Calculated properties

According to DFT-r2SCAN, Cs2PbTe2 (Ibam) (-2.4% biaxial strain in the (001) plane) has an energy relative to the unstrained cell of 5.674 meV/atom and a mean in-plane stress, positive in tension of -0.744 GPa.
According to TPSS, trigonal Ca3Mg6Sb2PAs3 (No. 157) has a hole mass (harmonic mean over directions) of 0.265 m_e.
According to DFT-PBEsol, wurtzite cadmium sulfide (No. 186) has a shear modulus (Hill average) of 17.49 GPa, a Young's modulus (Hill average) of 47.98 GPa, an elastic constant C11 of 86.93 GPa, an elastic constant C12 of 53.30 GPa and an elastic constant C13 of 45.84 GPa. Experimentally, it has a shear modulus of 15 GPa, a Young's modulus of 42 GPa, a C11 of 86.5 GPa, a C12 of 55.4 GPa (greenockite, single crystal) and a C13 of 45.7 GPa (wurtzite).
At the DFT-PBEsol level, Pb3MgSe4 (I4/mmm) shows an energy of formation of -0.7 eV per atom.
At the DFT-HSE06 level, monoclinic Ag3Cd2AsO6 (No. 12) shows a calculated band gap of 1.4 eV.
At the DFT-PBEsol level, Ti2Fe2Rh2InAl (P-4m2) (remark: without LO-TO splitting) shows a top optical phonon of 363 cm⁻¹.
At the rVV10 level, C4N5S3 (P-1) (at 3 GPa) shows a density of states within about 0.4 eV of the Fermi level of 0.159 states/eV per atom.
According to DFT-PBEsol, monoclinic CuNbSe3 (No. 12) has an energy of formation of -0.4 eV per atom.
According to DFT-r2SCAN, monoclinic BaSBr (No. 12) has a mean electron mass of 0.70 electron masses.
At the PET-OMat-S (machine-learned potential) level, orthorhombic VMnIrNi (No. 47) shows a volume of 13 Å³ per atom.
According to DFT (LDA), trigonal Ta2TiSi3C6 (No. 156) has a density of states within about 0.4 eV of the Fermi level of 0.316 states/eV per atom.
At the DFT-PBEsol level, tetragonal Gd2PtAl4Si2 (No. 139) shows a density of states within about 0.2 eV of the Fermi level of 0.423 states/eV per atom, a spin polarisation near the Fermi level of -20.44 % and a largest spin moment on one atom of 6.794 μB.
At the MACE-MPA-0 (machine-learned potential) level, tetragonal LiZrPdIn (No. 129) shows an elastic constant C44 of 30.67 GPa, a Poisson's ratio (Hill average) of 0.335, a longitudinal speed of sound in a polycrystal of 3.771 km/s, a transverse speed of sound in a polycrystal of 1.880 km/s and an elastic Debye temperature of 236.8 K.
According to DFT-r2SCAN, rhombohedral Pb3Hg2S4Te (No. 160) (at 6 GPa) has a density of states within about 0.2 eV of the Fermi level of 0.053 states/eV per atom.
At the DFT (LDA) level, hexagonal Ba5Ga5Sn (No. 187) (+3.6% biaxial strain in the (0001) plane) (remark: doubtful) shows an energy relative to the unstrained cell of 13.77 meV/atom.
According to PET-OMat-S+D3(BJ) (machine-learned potential), orthorhombic silicon diselenide (No. 72) (at 4 GPa) has a volume of 23 Å³ per atom. Measurements on SiSe2 (Ibam) at ambient pressure find a volume of 28.28 Å³/atom (diffraction).